DFT results

When coloradoite (HgTe) is calculated with DFT (PBEsol), the ρ is 7.873 g/cm^3, the nearest-neighbor distance averaged over all atoms is 2.822 Å, the unit cell dimension a is 6.518 Å and the mean distance d_avg of the 4 nearest atoms from the Hg site is 2.822 Å. Experiment gives it a density of 8.17 g/cm³ and a = 6.461 Å (zinc-blende).

We ran r2SCAN+SOC on MoGeC₂ (R3m, No. 160) (on the lattice of MoSiC2) and found that its density of electronic states g(E) within roughly 0.2 eV on either side of the Fermi level is 0.319 states/eV per atom and its mean Fermi speed is 3.614 10⁵ m/s.

When AlB2N2P (I-4m2) (-2.4% uniaxial strain along [100]) is calculated with DFT (PBEsol), the lowest zone-center optical phonon frequency (negative if imaginary) is 276.8 cm⁻¹, the mean κ_lat (T = 300 K) is 89.70 W/m·K, the in-plane (⊥ c) lattice thermal conductivity at 300 K is 99.96 W/m·K and the average lattice thermal conductivity of the isotopically pure crystal at 300 K is 92.81 W/m·K.

We ran WC on zinc-blende CdS (F-43m) (+2.4% biaxial strain in the (001) plane) and found that its theoretical Eg (direct) is 0.840 eV. When unstrained CdS (sphalerite, F-43m) is measured, the band gap is 2.42 eV (298 K).

We ran DFT (r2SCAN) on HfSiC2 (R3m) (on the lattice of TiSiC2) (remark: doubtful) and found that its electron effective mass m* is 0.47 m_0.

We ran DFT (r2SCAN) on OsO₂ (P4₂/mnm, No. 136) and found that its ρ(300 K) is 19 uOhm cm. As measured, it has a resistivity of 30.7 μΩ cm (295 K).

When TiSiC₂ (P4̄m2, No. 115) is calculated with vdW-DF-cx, the volume is 12 Å^3/atom.

We ran PW91+SOC on B11 ZrAg (P4/nmm) and found that its density of electronic states g(E) within roughly 0.2 eV on either side of the Fermi level is 0.559 states/eV per atom and its mean Fermi speed is 4.998 10⁵ m/s.

When RuIrAgCu (P3m1, No. 156) is calculated with DFT (r2SCAN), the compression modulus is 205 GPa.

When WGeC₂ (P3m1, No. 156) is calculated with DFT (r2SCAN), the density of electronic states g(E) within roughly 0.2 eV on either side of the Fermi level is 0.220 states/eV per atom, the mean Fermi speed is 5.552 10⁵ m/s, the orientationally averaged unscreened plasma frequency is 3.948 eV, the basal-plane Drude plasma energy ħω_p is 3.853 eV, the intraband plasma energy for polarisation parallel to the c axis is 4.131 eV and the orientation-averaged ρλ product is 19.18 10⁻¹⁶ Ω m².

We ran DFT (PBEsol) on B1 SrTe and found that its νH is 0.246, its polycrystalline longitudinal sound velocity is 3.619 km/s, its speed of sound (shear waves, polycrystal) is 2.099 km/s and its Debye temperature from elastic wave velocities is 209.7 K.

When TaW₂MoC₄ (Pmm2, No. 25) is calculated with DFT (PBE), the density of electronic states g(E) within roughly 0.2 eV on either side of the Fermi level is 0.368 states/eV per atom.

When zinc-blende AlAs is calculated with DFT (LDA), the volume is 22 Å^3/atom. When it is measured, the volume is 22.67 Å³/atom (diffraction).

We ran DFT (PBEsol) on CsCl-type ZrRu and found that its unit cell dimension a is 3.230 Å, its ρ is 9.475 g/cm^3, its nearest-neighbor distance averaged over all atoms is 2.797 Å and its average distance between Zr and its 8 nearest neighbours is 2.797 Å. In the lab, it shows a = 3.253 Å (diffraction).

When MnP-type PtSi is calculated with DFT (LDA), the density of electronic states g(E) within roughly 0.2 eV on either side of the Fermi level is 0.220 states/eV per atom.

We ran vdW-DF on Li4I3Br (Pm-3m) and found that its hole effective mass mh* harmonically averaged over directions is 0.861 m_0.